DFT results

PBEsol run on TaW5N6 (P3m1, #156) finished: calculated band gap = 0.00 eV
r2SCAN run on WMo (R3, #146), -2.4% biaxial strain in the (10-10) plane finished: density of states within about 0.2 eV of the Fermi level = 0.454 states/eV per atom, energy relative to the unstrained cell = 26.75 meV/atom, mean in-plane stress, positive in tension = -10.93 GPa
PBE run on Si4GeC3 (Cm) finished: density of states within about 0.2 eV of the Fermi level = 0.137 states/eV per atom
LDA run on Ni3Cu3Sn2 (Pmm2, #25), +1.2% biaxial strain in the (001) plane finished: volume = 12.8 Å³ per atom
PBEsol run on Ga2AlSb3 (Pm, #6), +2% uniaxial strain along [001] finished: energy relative to the unstrained cell = 3.048 meV/atom, uniaxial stress, positive in tension = 1.790 GPa
PBEsol+SOC run on LaAl6 (Pm-3m, #221) (remark: doubtful: the average over energy may be far from the value at the Fermi level itself, and can even change the other way) finished: density of states within about 0.2 eV of the Fermi level = 1.763 states/eV per atom
PET-MAD-S 1.6 (machine-learned potential) run on Sc3In2N5 (I4/mmm, #139), +1% biaxial strain in the (001) plane (remark: without LO-TO splitting) finished: top optical phonon = 631 cm⁻¹
LDA run on gamma-Ge3N4 (Fd-3m) (remark: doubtful) finished: hole mass (harmonic mean over directions) = 0.790 m_e
r2SCAN+D3(BJ) run on sulfur (R-3, #148) finished: calculated band gap = 2.20 eV [experimental value: S (Fddd): band gap 2.65 eV (298 K)]
PW91 run on copper indium oxide (P-6m2, #187) finished: volume = 13.7 Å³ per atom [experimental value: CuInO2 (R-3m): volume 13.60 Å³/atom (diffraction)]
PBE run on IrAgGa6 (P-6m2), at 6 GPa finished: density of states within about 0.2 eV of the Fermi level = 0.382 states/eV per atom
PET-OMat-S (machine-learned potential) run on wurtzite aluminum arsenide finished: shear modulus (Hill average) = 40.36 GPa, Young's modulus (Hill average) = 100.8 GPa, elastic constant C11 = 126.2 GPa, elastic constant C12 = 45.31 GPa, elastic constant C13 = 30.14 GPa, elastic constant C33 = 139.3 GPa [experimental value: AlAs (F-43m): shear modulus 44 GPa, Young's modulus 116 GPa]
LDA run on germanium monosulfide (P63mc, #186) (remark: doubtful: it includes the strain energy of another functional's geometry) finished: energy relative to the rocksalt structure = 194.6 meV/atom
PBEsol run on MnFe2Ni (C2/m), -1% biaxial strain in the (001) plane (remark: doubtful) finished: longest distance from Ni to its first shell of neighbours = 2.454 Å, strain normal to the (001) plane = 0.716 %
r2SCAN run on SnGeSi2O8 (P3) finished: hole mass (harmonic mean over directions) = 2.556 m_e
PET-OMat-S+D3(BJ) (machine-learned potential) run on magnesium tin nitride (R-3m, #166) finished: bulk modulus = 165 GPa
GFN1-xTB (tight binding) run on GeSi3C4 (Pmm2, #25) finished: calculated band gap = 0.00 eV
PBE+U run on LiCaCoF6 (Cc, #9) finished: lattice constant a = 5.182 Å, lattice constant b = 8.876 Å, lattice constant c = 9.892 Å, β of the conventional cell = 90.20 °
PBEsol run on Sr2HfRuO6 (I4/m, #87), -1% biaxial strain in the (100) plane finished: lattice constant c = 7.960 Å, density = 7.298 g/cm³, mean distance to the nearest neighbour = 2.098 Å, shortest distance from Hf to its first shell of neighbours = 2.024 Å, longest distance from Hf to its first shell of neighbours = 2.044 Å, strain normal to the (100) plane = 0.889 %
PBEsol run on HfTaSi2 (Pmm2, #25), on the lattice of TiTaSi2 finished: density of states within about 0.2 eV of the Fermi level = 0.482 states/eV per atom, mean Fermi velocity = 6.031 10⁵ m/s
GFN1-xTB (tight binding) run on gallium phosphide (R-3m, #166) finished: shear modulus (Hill average) = 33.26 GPa, Young's modulus (Hill average) = 84.13 GPa, energy relative to the wurtzite structure = 143.4 meV/atom, Poisson's ratio (Hill average) = 0.265, Vickers hardness (empirical estimate) = 5.022 GPa, longitudinal speed of sound in a polycrystal = 5.412 km/s [experimental value: GaP (F-43m): shear modulus 56.5 GPa, Young's modulus 140 GPa, Poisson's ratio 0.305 (298 K), longitudinal speed of sound 6.32 km/s (298 K); GaP (sphalerite, F-43m): Vickers hardness 940 kgf/mm² (50 g load, square pyramid)]
MACE-MPA-0 (machine-learned potential) run on Zr4VCr2N7 (C2/m, #12) finished: energy of formation = -1.21 eV per atom
PBE run on CdZn4Te5 (I-4m2, #119) finished: volume = 30.8 Å³ per atom
PET-MAD-S 1.6 (machine-learned potential) run on Pb2Sn2S3Se (R3m), +3.6% shear strain between [0001] and [1-100] finished: energy relative to the unstrained cell = 3.564 meV/atom, shear stress = 1.257 GPa
PBE run on AuZn2 (Fm-3m, #225), on the lattice of AuAl2 finished: density of states within about 0.2 eV of the Fermi level = 0.367 states/eV per atom, mean Fermi velocity = 11.17 10⁵ m/s
PBEsol run on Cd3HgSe4 (Cm, #8) finished: volume = 28.3 Å³ per atom
PET-MAD-S 1.6 (machine-learned potential) run on Sn4S7Se (R3m), +0.75% uniaxial strain along [1-100] finished: volume = 24.1 Å³ per atom
PBE run on copper finished: volume = 12.0 Å³ per atom [experimental value: volume 11.81 Å³/atom (diffraction)]
PET-MAD-S 1.6 (machine-learned potential) run on RuMoNiSi6 (I4mm), at 4.5 GPa finished: volume = 14.0 Å³ per atom
PBEsol run on Ba2PbSnO6 (Fm-3m, #225) finished: bulk modulus = 131 GPa
PBE run on anatase HfO2 (I41/amd) finished: energy relative to the fluorite structure = -87.22 meV/atom
r2SCAN run on Ge3C (P3m1) (remark: without LO-TO splitting) finished: top optical phonon = 622 cm⁻¹